We ran r2SCAN+rVV10 on cadmium carbodiimide (R-3m) and found that its net spin moment is 0.0 μB/atom. We ran r2SCAN meta-GGA on Zr5O (P-3) and found that its net spin moment is 0.0 μB/atom. We ran HSE06 hybrid DFT on RuP3 (P-1) and found that its net spin moment is 0.0 μB/atom. When Lu3InB (Pm-3m) is calculated with r2SCAN meta-GGA, the net spin moment is 0.0 μB/atom. When Ti5GeTe2 (I4/mcm) is calculated with r2SCAN meta-GGA, the net spin moment is 0.1 μB/atom. We ran r2SCAN meta-GGA on Sr2SnS4 (Pbam) and found that its net spin moment is 0.0 μB/atom. We ran r2SCAN meta-GGA on Cs4Ag3Au (P4/mmm) and found that its net spin moment is 0.0 μB/atom. When Gd2CSe (R-3m) is calculated with r2SCAN meta-GGA, the net spin moment is 0.0 μB/atom. When V(PO4)(OH) (C2/c) is calculated with r2SCAN meta-GGA (remark: the magnetic order is undecided), the net spin moment is 0.1 μB/atom. We ran r2SCAN meta-GGA on La2Cr3O12 (C222) and found that its net spin moment is 0.0 μB/atom. We ran r2SCAN+rVV10 on lithium gadolinium tetrafluoride (I41/a) and found that its net spin moment is 0.0 μB/atom. When RbSrAlF6 (I-4) is calculated with HSE06 hybrid DFT, the net spin moment is 0.0 μB/atom. We ran r2SCAN meta-GGA on Mn2Fe2Se5 (P1) and found that its net spin moment is 0.0 μB/atom. We ran r2SCAN meta-GGA on ScNi2P2 (I4/mmm) and found that its net spin moment is 0.0 μB/atom. When Cs2TlICl4 (P4/mmm) is calculated with r2SCAN meta-GGA, the net spin moment is 0.0 μB/atom. When Zn3FeSe3S (Pmm2) is calculated with HSE06 hybrid DFT, the net spin moment is 0.0 μB/atom. When ScZr2Br2Cl5 (C2) is calculated with r2SCAN+rVV10, the net spin moment is 0.0 μB/atom. When Co3OF4 (Imm2) is calculated with r2SCAN+U, the net spin moment is 0.0 μB/atom. When Na5Co2F12 (P-1) is calculated with r2SCAN+U (remark: the magnetic order is undecided), the net spin moment is 0.2 μB/atom. We ran HSE06 hybrid DFT on PbPtF4 (I4/mcm) and found that its net spin moment is 0.0 μB/atom. We ran r2SCAN meta-GGA on Li4Sc2P3Cl (P-3m1) and found that its net spin moment is 0.0 μB/atom. We ran r2SCAN meta-GGA on AgSe2 (Pa-3) and found that its net spin moment is 0.0 μB/atom. When Fe3S4 (C2/m) is calculated with r2SCAN+rVV10, the net spin moment is 0.0 μB/atom. Experimentally, Fe3S4 (Fd-3m) has a saturation moment per atom of 0.5343 μB (powder, 5 K, magnetometry). When LiOsB (Fddd) is calculated with r2SCAN meta-GGA, the net spin moment is 0.0 μB/atom. When K5Au4O8F (P4/m) is calculated with r2SCAN meta-GGA, the net spin moment is 0.0 μB/atom. When Pt2SBr2 (Pmmm) is calculated with r2SCAN+rVV10, the net spin moment is 0.0 μB/atom. We ran DFT (PBE) on foordite tin niobate and found that its net spin moment is 0.0 μB/atom. We ran DFT (PBEsol) on Cr3GeN (P-421m) (remark: the magnetic order is undecided) and found that its net spin moment is 0.1 μB/atom. When MnCoSb2 (P-3m1) is calculated with r2SCAN meta-GGA, the net spin moment is 1.1 μB/atom. We ran r2SCAN meta-GGA on Tb2Ir2Zn (Immm) (remark: 4f moments left out) and found that its net spin moment is 0.0 μB/atom. When K2Be2Ir2O9 (P-3m1) is calculated with r2SCAN meta-GGA, the net spin moment is 0.0 μB/atom. When BiZnO2Cl (P21/m) is calculated with HSE06+D3, the net spin moment is 0.0 μB/atom.